DFT results

GGA-PBE run on (010)-oriented Ge5STe4 surface (space group Cm, No. 8), 6.1 Å thick layer finished: ionization potential = 4.70 eV
r2SCAN meta-GGA run on (001)-oriented Li4PH surface (space group I4_1/a, No. 88), 12.1 Å thick layer finished: ionization potential = 3.48 eV
HSE06@PBE run on WMoTe4 (space group Pmma), sheet, 1 layer finished: ionization potential = 4.86 eV
DFT-LDA run on (110)-oriented GaP surface, 3.9 Å thick layer finished: ionization potential = 5.78 eV [experimental value: ionisation energy = 6.01 eV ((110) face)]
HSE06@PBE run on MgO (space group Fm-3m), (001) surface, 4.3 Å film finished: ionization potential = 6.56 eV [experimental value: MgO (Fm-3m): ionisation energy = 9.1 eV (UPS)]
PBE+D3(BJ) run on AlOCl (space group Pmmn), sheet, 3 layers finished: ionization potential = 7.85 eV
GGA-PBEsol run on (11-20)-oriented Ge3C surface (space group P3m1, No. 156), 7.2 Å thick layer finished: ionization potential = 4.51 eV
vdW-DF-C09 run on Sn2Si3C2Ge3 (space group R3m), (11-20) surface, 3.7 Å film (remark: doubtful) finished: ionization potential = 4.54 eV